We ran r²SCAN on Ni3Cu3Sn2 (R3m, #160) (at 4.5 GPa) and found that its volume change is -2.665 %.
When PdPt2Se3 (Cmc21, #36) is calculated with r²SCAN+rVV10 (remark: doubtful: it includes the strain energy of another functional's geometry), the E_f is -0.17 eV atom⁻¹.
When Ge2Si (C2/m, #12) is calculated with GGA-PBE, the volume is 22.6 A^3/atom.
When molybdenum sulfoselenide (MoSeS) (P-3m1, #164) (+0.8% biaxial strain parallel to (0001)) is calculated with r²SCAN+D3(BJ), the hole eff. mass (directional harmonic avg.) is 0.772 m_e, the energy relative to the unstrained structure is 1.779 meV per atom and the average in-plane stress (tensile positive) is 2.006 GPa.
When Sn2Mo2S3Te5 (Pm) is calculated with PBE+D3(BJ), the E_f is -0.30 eV atom⁻¹.
We ran GGA-PBEsol on TiSi3O8 (P2/m, #10) and found that its density ρ is 4.247 g/cm3, its mean NN distance is 1.800 Å, its unit cell dimension a is 4.294 Å, its b is 2.734 Å, its lattice constant c is 8.665 Å and its angle between the a and c axes of the conventional cell is 90.07 degrees.
When ordered In0.75Al0.25N (P3m1, #156) is calculated with GGA-PBE, the volume is 15.0 A^3/atom.
We ran GGA-PBE on MnFeCo3Ni3 (P-4m2, #115) (+1% biaxial strain parallel to (001)) and found that its unit cell dimension a is 3.596 Å, its lattice constant c is 6.953 Å, its density ρ is 8.563 g/cm3, its mean NN distance is 2.492 Å, its minimum first-shell coordination distance d_min of Ni is 2.483 Å and its longest Ni–X distance (X = first-shell neighbor) is 2.543 Å.
When dicalcium stannate (Ca2SnO4) (P21/c, #14) is calculated with r²SCAN, the volume is 15.2 A^3/atom. In the lab, Ca2SnO4 (Pbam) shows a volume of 13.02 Å³/atom (diffraction).
When TiWRu2 (P4/mmm, #123) is calculated with r²SCAN+SOC (remark: doubtful: it includes the strain energy of another functional's geometry), the E_f is -0.29 eV atom⁻¹.
When WMo2N3 (C2/m) is calculated with GGA-PBEsol, the minimum first-shell coordination distance d_min of W is 2.150 Å and the longest W–X distance (X = first-shell neighbor) is 2.164 Å.
We ran SevenNet-0 (machine-learned potential) on Pb2ZrNbO6 (Pmm2, #25) and found that its volume is 14.6 A^3/atom.
When NiAg (R-3m, #166) is calculated with SevenNet-l3i5 (machine-learned potential), the volume is 14.7 A^3/atom.
When rutile titanium(IV) oxide is calculated with GGA-PBEsol, the mean clamped-ion dielectric constant is 7.960 and the directionally averaged long-wavelength refractive index is 2.821. In experiments on TiO2 (P42/mnm), the electronic permittivity is 7.37 (rutile, weighted mean over directions) and the refractive index is 2.58 (rutile, single crystal, at 633 nm).
We ran r²SCAN on Sr4Cl5F3 (P-43m) (on the lattice of Ca4Cl5F3) and found that its electron band mass is 0.80 m_e.
We ran GGA-PBE on LiCo2S4 (Fd-3m) and found that its volume is 16.0 A^3/atom.
We ran LDA on W5MoN6 (P-6m2, #187) (at 10 GPa) and found that its average DOS within approximately ±0.4 eV of the Fermi level is 0.479 states/eV per atom.
When pyrite-type ruthenium ditelluride is calculated with PBE+SOC (remark: doubtful: it includes the strain energy of another functional's geometry), the E_f is -0.29 eV atom⁻¹. Experimentally, it has a formation enthalpy of -179 kJ/mol (pyrite type, 298 K).
When Ti3NbO8 (P2/m, #10) (+1.5% biaxial strain parallel to (100)) is calculated with GGA-PBE, the calculated band gap E_g is 0.00 eV.
When B1 strontium monoxide (at 10 GPa) is calculated with GGA-PBE, the calculated smallest direct gap is 3.276 eV. In the lab, SrO (Fm-3m) shows a smallest direct gap of 5.79 eV (at X, at an unstated temperature, by optical measurements, on a single crystal).
We ran GGA-PBEsol on Al2GaP3 (Cm, #8) and found that its density ρ is 2.946 g/cm3, its mean NN distance is 2.362 Å, its unit cell dimension a is 6.688 Å, its b is 11.58 Å, its lattice constant c is 6.688 Å and its angle between the a and c axes of the conventional cell is 109.5 degrees.
We ran rVV10 on Co2Au3In3 (P3m1, #156) (+3% [0001] uniaxial strain, lateral dimensions fixed) and found that its mean NN distance is 2.670 Å, its minimum first-shell coordination distance d_min of Au is 2.489 Å and its longest Au–X distance (X = first-shell neighbor) is 3.082 Å.
We ran GGA-PBEsol on NiFe (R-3m, #166) (+1% biaxial strain parallel to (0001)) and found that its average DOS within approximately ±0.2 eV of the Fermi level is 0.907 states/eV per atom, its ⟨v_F⟩ is 3.417 10⁵ m/s, its spin polarization around the Fermi energy is -53.77 %, its maximum local spin moment is 2.430 Bohr magnetons and its average in-plane stress (tensile positive) is 4.077 GPa. Experiment gives unstrained Fe0.5Ni0.5 (alloy, Fm-3m) an ordered moment of 2.6 μB (for Fe, neutron diffraction and magnetometry).
When beta-trigermanium tetranitride (-3% biaxial strain parallel to (0001)) is calculated with GGA-PBEsol, the energy relative to the unstrained structure is 30.58 meV per atom and the average in-plane stress (tensile positive) is -12.65 GPa.